{"compound": "Ca2MnWO6", "space_group": "P21/c", "method": "PBEsol+DMFT at 600 K, paramagnetic", "maximum DMFT instantaneous local moment √⟨m_z²⟩ [Bohr magnetons]": 4.81, "largest long-time local moment (z component, paramagnetic DMFT) [Bohr magnetons]": 4.8, "paramagnetic bandgap Eg calculated with DMFT [eV]": 2.4}
{"compound": "LiMn2O4", "space_group": "P2/m", "method": "r2SCAN+U", "saturation magnetisation μ_0M_s [T]": 0.00, "energy gain of the FM state over the most stable alternative spin configuration [meV per magnetic atom]": -4}
{"compound": "SrEu(CO3)2", "space_group": "Pm", "method": "r2SCAN+U, with Eu²⁺ and U = 5 eV", "r2SCAN+U energy of the lowest unoccupied 4f state [eV]": 12.9, "highest filled 4f level in r2SCAN+U [eV]": 2.1}
{"compound": "chalcopyrite copper iron disulfide", "system": "transition: Néel", "method": "r2SCAN fit to orders, Monte Carlo", "Néel point from a spin-model fit to magnetic orders [K]": 865, "experiment": "Néel temperature = 800 K (chalcopyrite, approximate)"}
{"compound": "monoclinic CaPbBr₄", "space_group": "C2/m", "method": "r2SCAN+rVV10", "vacuum level difference across the freestanding monolayer [eV]": 0.00}
{"compound": "orthorhombic ZrV₂B₂", "space_group": "Cmmm", "method": "GGA-PBE", "ΔHf [eV atom⁻¹]": -0.53}
{"compound": "tetragonal U₄NiSi₃", "space_group": "I4/mcm", "method": "r²SCAN", "magnetic moment per atom [μB/atom]": 0.00}
{"compound": "rhombohedral Li₁₁Sr₂Ga₆", "space_group": "R3̄m", "method": "r²SCAN", "ΔHf [eV atom⁻¹]": -0.27}
{"compound": "orthorhombic rubidium copper trifluoride", "space_group": "C222₁", "method": "r²SCAN", "ΔHf [eV atom⁻¹]": -2.36}
{"compound": "trigonal ZnWO₃(TeO₃)", "space_group": "P3", "method": "r²SCAN", "elastic shear modulus [GPa]": 32.3, "elastic modulus (E) [GPa]": 80}
{"compound": "hexagonal ThOCl₂", "space_group": "P6₃/mmc", "method": "HSE06", "calculated band gap [eV]": 5.05}
{"compound": "calomel (mercury monochloride)", "method": "rev-vdW-DF2", "ΔHf [eV atom⁻¹]": -0.64, "experiment": "formation enthalpy = -265.22 kJ/mol for Hg2Cl2 (298 K)"}
{"compound": "monoclinic Ca₃MgN", "space_group": "P2₁/m", "method": "r²SCAN", "magnetic moment per atom [μB/atom]": 0.00}
{"compound": "tetragonal AcMnGe", "space_group": "I4₁md", "method": "r²SCAN", "magnetic moment per atom [μB/atom]": 0.00}
{"compound": "trigonal Li₃Y₂MnAs₄", "space_group": "P3̄m1", "method": "GGA-PBE", "magnetic moment per atom [μB/atom]": 0.00}
{"compound": "rhombohedral K₃Fe₂O₈", "space_group": "R3̄m", "method": "r²SCAN", "magnetic moment per atom [μB/atom]": 0.23}
{"compound": "PbI2", "space_group": "P31c", "method": "GGA-PBE", "average volume per atom [Å3/atom]": 47.6, "experiment": "PbI2 (R-3m): volume = 41.84 Å³/atom (diffraction)"}
{"compound": "triclinic CoVF₉", "space_group": "P1", "method": "r2SCAN+U", "ΔHf [eV atom⁻¹]": -2.25}
{"compound": "rhombohedral NiFe₂TiO₆", "space_group": "R3̄", "method": "r2SCAN+rVV10", "D_calc [g/cm^3]": 5.26, "energy relative to competing phases [meV atom⁻¹]": 17, "cohesive energy [eV atom⁻¹]": 5.81}
{"compound": "orthorhombic Si₂H₃", "space_group": "Cmce", "method": "GGA-PBE", "calculated band gap [eV]": 1.23}
{"compound": "hexagonal SrGa₃", "space_group": "P6₃/mmc", "system": "no spin", "method": "GGA-PBE", "D_calc [g/cm^3]": 5.16, "cohesive energy [eV atom⁻¹]": 2.75, "density of states at the Fermi energy [per eV per atom]": 0.48}
{"compound": "orthorhombic lanthanum(III) fluoride", "space_group": "Pmmn", "method": "HSE06", "calculated minimum direct band gap [eV]": 9.19, "D_calc [g/cm^3]": 5.95, "energy relative to competing phases [meV atom⁻¹]": 104, "experiment": "LaF3 (P-3c1): optical gap = 10.1 eV (295 K, synchrotron VUV absorption edge), density = 5.936 g/cm³"}
{"compound": "normal spinel magnesium thioindate", "method": "TASK", "calculated smallest vertical gap minus fundamental gap at the TASK level [eV]": 0.00}
{"compound": "tetragonal Sc₂O₂(SO₄)", "space_group": "I4̄2m", "method": "r²SCAN", "average volume per atom [Å3/atom]": 10.8}
{"compound": "orthorhombic TiTaO₄", "space_group": "Cmmm", "method": "r²SCAN", "D_calc [g/cm^3]": 7.22, "energy relative to competing phases [meV atom⁻¹]": 28, "cohesive energy [eV atom⁻¹]": 7.12, "density of states at the Fermi energy [per eV per atom]": 0.36}
{"compound": "trigonal RbMn₂AlO₆", "space_group": "P3̄1c", "method": "r2SCAN+rVV10", "bulk modulus B0 [GPa]": 76}
{"compound": "orthorhombic BeOHF", "space_group": "Ima2", "method": "the learned potential PET-MAD, at its own relaxed structure and not DFT's", "volume per atom (ML potential) [Å3/atom]": 9.56, "MLIP formation energy [eV atom⁻¹]": -2.472, "energy above competing phases from a machine-learned potential [meV atom⁻¹]": 10}
{"compound": "orthorhombic TlAuS₂", "space_group": "Pmmm", "method": "r²SCAN", "calculated band gap [eV]": 0.00}
{"compound": "monoclinic RuOF₃", "space_group": "C2", "method": "r²SCAN", "D_calc [g/cm^3]": 4.72, "energy relative to competing phases [meV atom⁻¹]": 9, "cohesive energy [eV atom⁻¹]": 4.05}
{"compound": "Hf6RuSb2", "space_group": "P-62m", "method": "r²SCAN", "ΔHf [eV atom⁻¹]": -0.55}
{"compound": "tetragonal magnesium thioaluminate", "space_group": "I4̄", "method": "r²SCAN", "magnetic moment per atom [μB/atom]": 0.00}
{"compound": "hexagonal YFeI", "space_group": "P6₃/mmc", "method": "r2SCAN+rVV10", "average volume per atom [Å3/atom]": 26.4}